DFT results

According to optB88-vdW, dhcp palladium in P6$_{3}$/mmc (remark: doubtful) has a density of states within about 0.2 eV of the Fermi level of 2.280 states/eV per atom.
At the optB88-vdW level, VWGe$_{4}$ in C2/m shows a volume of 15.5 Å³/atom.
According to r2SCAN meta-GGA, CoPt3Al4 in R3 (at 1.5 GPa) has a lowest optical phonon at the zone centre (negative if imaginary) of 99.13 cm⁻¹.
At the B3LYP level, MgPb2Se3 in P-3m1 (+1.2% biaxial strain in the (0001) plane) shows a calculated smallest direct gap of 1.480 eV.
At the DFT (PBEsol) level, CdRhNiPb in F$\bar{4}$3m (remark: without LO-TO splitting) shows a top optical phonon of 165 cm-1.
At the DFT (PBEsol) level, SrMg$_{5}$Te$_{6}$ in C2/m shows a lowest optical phonon at the zone centre (negative if imaginary) of 55.24 cm⁻¹, a mean electronic relative permittivity of 8.602 and a long-wavelength refractive index (mean over directions) of 2.933.
According to HSE06+BSE, La3YO4F4 in I4mm (remark: doubtful) has a binding energy of the lowest direct exciton of 1.131 eV, an energy of the lowest bright exciton of 5.180 eV and a refractive index at 589 nm with excitons of 1.908.
At the DFT (PBEsol) level, HfIrCuIn in F-43m shows a density of states within about 0.2 eV of the Fermi level of 0.590 states/eV per atom, a mean Fermi velocity of 4.450 10⁵ m/s, a shear modulus (Hill average) of 42.58 GPa, a Young's modulus (Hill average) of 118.2 GPa, an elastic constant C11 of 197.5 GPa and an elastic constant C12 of 165.4 GPa.
At the DFT-LDA level, pentalithium gallate in P2/m shows a mean electron mass of 0.54 m_e.
At the PET-MAD-S 1.6 (machine-learned potential) level, BAl$_{2}$PAs$_{2}$ in I$\bar{4}$m2 (remark: doubtful) shows a mean lattice thermal conductivity at 300 K of 66.56 W/(m K), a lattice thermal conductivity across the c axis at 300 K of 75.48 W/(m K) and a mean lattice thermal conductivity at 300 K with a single isotope of each element of 67.49 W/(m K).
According to r2SCAN meta-GGA, Ba$_{2}$MgH$_{6}$ in Fm$\bar{3}$m has a lowest optical phonon at the zone centre (negative if imaginary) of 93.93 cm⁻¹, a mean electronic relative permittivity of 4.215, a long-wavelength refractive index (mean over directions) of 2.053 and a birefringence (extraordinary less ordinary index) of 0.000.
According to HISS, Al$_{3}$GaTe$_{4}$ in Pm$\bar{3}$m has a bulk modulus of 58 GPa.
According to M06-SX, In$_{3}$AlP$_{4}$ in Pmm2 has a calculated band gap of 1.99 eV. As measured, In3AlP4 (alloy, P63mc) has a band gap of 2.05 eV (nanostructure, 300 K, cathodoluminescence).
According to HISS, TiGeO$_{4}$ in P$\bar{4}$2$_{1}$m has a calculated smallest direct gap of 4.174 eV.
According to OFR2, GaAlAsSb in Pmm2 has an energy of formation of -0.30 eV/atom.
According to HISS, CdZn$_{3}$Se$_{3}$Te in R3m (remark: without LO-TO splitting) has a top optical phonon of 202 cm-1.
At the r2SCAN meta-GGA level, zincblende magnesium selenide (+0.75% biaxial strain in the (111) plane) shows a mean lattice thermal conductivity at 300 K of 27.21 W/(m K), a lattice thermal conductivity across the c axis at 300 K of 27.48 W/(m K), a lattice thermal conductivity along the c axis at 300 K of 26.68 W/(m K) and a mean lattice thermal conductivity at 300 K with a single isotope of each element of 30.32 W/(m K).
According to r2SCAN meta-GGA, Ba$_{2}$CoAuN in P4/mmm (at 1.5 GPa) has a volume of 22.9 Å³/atom.
At the BEEF-vdW level, KB3S5 in P1 (+1.2% uniaxial strain along [010]) shows an energy relative to the unstrained cell of 1.108 meV/atom and a uniaxial stress, positive in tension of 1.420 GPa.
At the DFT (PBEsol) level, YZrIr$_{2}$Al in I$\bar{4}$m2 (-2.4% uniaxial strain along [001]) (remark: without LO-TO splitting) shows a top optical phonon of 333 cm-1.
At the rigid-ion Morse (force field) level, Ba3NiO4 in R-3c (-1.2% uniaxial strain along [11-20]) shows an energy relative to the unstrained cell of 0.784 meV/atom and a uniaxial stress, positive in tension of -1.124 GPa.
According to r²SCAN+D3(BJ), TiP2O6F2 in P-3m1 (+1.5% biaxial strain in the (0001) plane) has a calculated smallest direct gap of 2.676 eV.
According to PET-OMAD-S (machine-learned potential), MgZn$_{7}$Ge$_{4}$ in P$\bar{4}$3m has a volume of 17.9 Å³/atom.
According to DFT-LDA, HgRhF6 in R-3 has a density of states within about 0.2 eV of the Fermi level of 0.780 states/eV per atom, a spin polarisation near the Fermi level of -87.77 % and a largest spin moment on one atom of 0.507 μB.
At the PBEsol+DMFT level, W$_{3}$Pt$_{6}$Co$_{2}$Cu in Cmmm shows a largest lasting moment of a d shell in the paramagnet of 1.795 μB and a largest instantaneous moment of a d shell of 1.947 μB.
According to rigid-ion Morse (force field), alumina in R3m (-1.5% biaxial strain in the (0001) plane) has an energy relative to the unstrained cell of 7.067 meV/atom and a mean in-plane stress, positive in tension of -8.843 GPa.
At the HSE06 hybrid DFT level, Mg2Ta2Ti in I4/mmm shows an energy of formation of 0.16 eV/atom.
According to HSE06 hybrid DFT, Nb$_{2}$Ni$_{4}$Al$_{3}$Ge$_{3}$ in I4/mmm has an energy of formation of -0.42 eV/atom.
According to LAK, CaAuCu in Imm2 (remark: doubtful: it includes the strain energy of another functional's geometry) has an energy of formation of -0.48 eV/atom.
At the r2SCAN meta-GGA level, Pt5Pd in Cmmm (+4.5% shear strain between [001] and [100]) shows a density of states within about 0.2 eV of the Fermi level of 1.648 states/eV per atom, an energy relative to the unstrained cell of 6.588 meV/atom and a shear stress of 3.247 GPa.
According to PET-MAD-S 1.6 (machine-learned potential), BaGe2F6 in Immm (remark: without LO-TO splitting) has a top optical phonon of 412 cm-1.
At the r²SCAN+D3(BJ)-ATM level, Cs2KTlF4 in Cm shows a static permittivity of 9.0.